HSE06+D3 gives C12H10N2Te2 (P1, triclinic) a volume of 12 Å³/atom.
DFT-PBEsol gives ScAlTa2O8 (P2, monoclinic) (at the lattice parameters of LuAlTa2O8) a mean distance to the nearest neighbour of 1.952 Å and a mean distance from the Sc site to its 6 nearest neighbours of 2.118 Å.
HSE12 predicts that Ni5GaP (P4/mmm) (+1.6% biaxial strain in the (100) plane, other dimensions held) has a density of states within about 0.2 eV of the Fermi level of 0.088 states/eV per atom, an energy relative to the unstrained cell of 7.908 meV/atom and a mean in-plane stress, positive in tension of 6.712 GPa.
MACE-MPA-0 (machine-learned potential) predicts that IrAgCu2Al4 (P3m1, trigonal) (uniaxial [0001] strain of -0.8%) has an energy relative to the unstrained cell of 0.579 meV/atom and a uniaxial stress, positive in tension of -1.545 GPa.
DFT (LDA) predicts that UPt (Cmcm) (+2.4% biaxial strain in the (001) plane) has a density of states within about 0.2 eV of the Fermi level of 2.517 states/eV per atom, a mean Fermi velocity of 1.246 10⁵ m/s and a spin polarisation near the Fermi level of 11.64 %.
TASK gives Nb2VReS8 (Imm2, orthorhombic) a density of states within about 0.4 eV of the Fermi level of 0.382 states/eV per atom.
MS0 gives AlRhH6 (R-3m, rhombohedral) a volume of 7 Å³/atom.
DFT-PBEsol gives Ta3Mn8Zn (P3m1, trigonal) a theoretical band gap of 0.0 eV.
r2SCAN+D3(BJ) gives SrClI (C2/m) (remark: doubtful) a hole mass (harmonic mean over directions) of 1.613 m_e.
DFT-r2SCAN predicts that MgCu2SiSSe3 (Cm, monoclinic) (biaxially strained by +1.6% in the (001) plane) has a hole mass (harmonic mean over directions) of 0.516 m_e, an energy relative to the unstrained cell of 2.733 meV/atom and a mean in-plane stress, positive in tension of 1.284 GPa.
DFT-PBEsol gives Sn2BiAsSe2S3 (Cm, monoclinic) a mean distance from the As site to its 6 nearest neighbours of 2.747 Å.
r2SCAN+rVV10 gives ordered Sr0.5Ca0.5ZrO3 (I-42m, tetragonal) (remark: doubtful: it includes the strain energy of another functional's geometry) a formation energy of -3.7 eV/atom.
DFT-r2SCAN predicts that AgCu3Al3 (R3m) has a density of 6.444 g/cm³, a mean distance to the nearest neighbour of 2.589 Å, a lattice constant a of 2.774 Å, a lattice constant c of 44.02 Å and a mean distance from the Ag site to its 12 nearest neighbours of 2.799 Å.
revTPSS predicts that SrZrSb2 (R-3m, rhombohedral) has a density of states within about 0.2 eV of the Fermi level of 0.240 states/eV per atom and a mean Fermi velocity of 5.746 10⁵ m/s.
DFT-PBEsol gives Rh4NiSi2 (R-3m, rhombohedral) a density of states within about 0.2 eV of the Fermi level of 0.753 states/eV per atom, a shear modulus (Hill average) of 94.32 GPa, a Young's modulus (Hill average) of 250.2 GPa, an elastic constant C11 of 363.6 GPa, an elastic constant C12 of 199.3 GPa and an elastic constant C13 of 165.6 GPa.
PET-OMat-S (machine-learned potential) predicts that Y2BiSe (Fd-3m) has a formation energy of -1.3 eV/atom.
PET-OMat-S (machine-learned potential) predicts that La2PdNiBi2 (P-6m2, hexagonal) has a shear modulus (Hill average) of 21.94 GPa, a Young's modulus (Hill average) of 59.48 GPa, an elastic constant C11 of 115.0 GPa, an elastic constant C12 of 87.01 GPa, an elastic constant C13 of 44.76 GPa and an elastic constant C33 of 74.17 GPa.
PET-MAD-S 1.6 (machine-learned potential) predicts that Hf3Zr3RuSb2 (P-62m, hexagonal) has a volume of 21 Å³/atom.
rVV10 gives C6H7NSe3 (P21/m, monoclinic) (remark: without LO-TO splitting) a highest zone-center phonon of 3097 cm-1.
DFT-PBEsol gives Y2CuO4 (I4/mmm, tetragonal) (at the lattice parameters of Ce2CuO4) a bulk modulus of 117 GPa.
DFT-r2SCAN predicts that NpF3 (P63/mmc, hexagonal) has a formation energy of -4.1 eV/atom.
GFN1-xTB (tight binding) predicts that ordered NbWS3.5Se0.5 (P3m1, trigonal) (+3.6% shear, axes [1-100] and [0001]) has a theoretical band gap of 0.0 eV.
In experiments on unstrained RuGa (Pm-3m), the volume is 13.64 Å³/atom (diffraction). optB88-vdW gives B2 RuGa (Pm-3m) (+1.5% biaxial strain in the (001) plane) a volume of 14 Å³/atom.
SevenNet-l3i5 (machine-learned potential) predicts that MnFe2Co (I4/mmm) has a shear modulus (Hill average) of 46.41 GPa, a Young's modulus (Hill average) of 128.9 GPa, an elastic constant C11 of 209.6 GPa, an elastic constant C12 of 208.8 GPa, an elastic constant C13 of 172.4 GPa and an elastic constant C33 of 219.2 GPa.
MACE-MPA-0 (machine-learned potential) predicts that Y3PS2 (C2/m, monoclinic) (ordered, space group C2/m) has a transverse speed of sound in a polycrystal of 3.393 km/s and an elastic Debye temperature of 400.9 K.
DFT-r2SCAN gives Cs2AgSbF6 (Fm-3m) a median energy of the optical transitions of 9.557 eV.
DFT-PBEsol predicts that Mg4Ge3Se5Te2 (R3m, rhombohedral) has an electron effective mass of 0.23 m_e.
DFT-r2SCAN predicts that ordered LaAu2ZnAl0.5Ga0.5 (C222, orthorhombic) (+5.4% shear, axes [100] and [010]) has an energy relative to the unstrained cell of 6.208 meV/atom and a shear stress of 1.740 GPa.
BEEF-vdW gives ordered Y2Hf1.5Zr1.5O9 (Cm, monoclinic) (7.5 GPa) a volume of 14 Å³/atom.
DFT-PBEsol gives Mg2Cu5O7 (Imm2, orthorhombic) a magnetic moment of 0.1 μB/atom.
PET-OMat-S (machine-learned potential) predicts that MnAu6Ag2 (C2/m, monoclinic) (remark: without LO-TO splitting) has a highest zone-center phonon of 149 cm-1.
DFT-HSE06 predicts that Ir5Ni7 (P3m1, trigonal) (remark: doubtful) has a magnetic moment of 0.8 μB/atom.